First-principles data

formula & space group & system & theory & average volume per atom [Å^3/atom] & measured \\
\hline
PdNi & R-3m & +0.75% biaxial strain in the (0001) plane & PBEsol & 12.8 & - \\
corundum-type Ti2O3 & R-3c & +2% biaxial strain in the (10-10) plane & PW91 & 10.7 & unstrained Ti2O3 (R-3c): volume 10.44 Å³/atom (diffraction) \\
Hf$_4$Ti$_3$N$_7$ & C2/m, no. 12 & uniaxial strain ε = -2% along [010] & r2SCAN & 10.7 & - \\
Cs$_2$AuInBr$_6$ & Fm$\bar{3}$m, no. 225 & - & PBE & 34.9 & - \\
Ti4MoN5 & R-3m & +1% biaxial strain in the (0001) plane & PBE & 9.8 & - \\
NiAg$_2$Cu$_4$ & I4mm, no. 107 & 8 GPa & vdW-DF-cx & 12.3 & - \\
Al$_2$B$_2$N$_3$Sb & P$\bar{6}$m2, no. 187 & - & rVV10 & 14.6 & - \\
ordered In$_{0.5}$Al$_{0.5}$Sb & Cm, no. 8 & +1% (100) biaxial strain & PET-OMat-S (machine-learned potential) & 26.4 & - \\
MgZn2O3 & C2/m & +1.6% uniaxial strain along [100] & PBEsol & 9.7 & - \\
NbW & R$\bar{3}$m, no. 166 & - & PBEsol & 16.9 & - \\
In3Al & P4/mmm & - & WC & 23.8 & - \\
PbSi$_5$Ge$_5$C & Cm, no. 8 & - & PBEsol & 20.7 & - \\
Ge6S5Se & C2/m & - & CHGNet 0.3.0 (machine-learned potential) & 20.9 & - \\
Cs$_2$RbCoF$_5$ & P4/mbm, no. 127 & - & PBE+U & 23.5 & - \\
Mg3PAs & Pmm2 & +1% biaxial strain in the (001) plane & PET-OMat-S (machine-learned potential) & 23.6 & - \\
Ag$_3$Li$_3$Sn$_2$ & Pmm2, no. 25 & - & PBE & 18.4 & - \\